DFT results

HSE06+D3(BJ) predicts that Mo3SSe5 [Cm] (+0.75% biaxial strain in the (001) plane) has a calculated VBM–CBM gap of 1.4 eV.
When Lu2Si2O7 (C2/m) at ambient pressure is measured, the optical gap is 7.15 eV (10 K, exciton peak in synchrotron VUV luminescence excitation). HSE06 predicts that Lu2Si2O7 [C2/m, monoclinic] (at 3 GPa) has a calculated VBM–CBM gap of 6.6 eV.
HSE06+D3 gives CS2 [Pbcn, orthorhombic] a calculated VBM–CBM gap of 4.1 eV.
Experimentally, unstrained Sr3V2O8 (R-3m) has an optical gap of 3.75 eV (powder, diffuse reflectance edge). B1WC predicts that palmierite-type Sr3V2O8 (-1.5% biaxial strain in the (0001) plane) has a calculated VBM–CBM gap of 5.2 eV.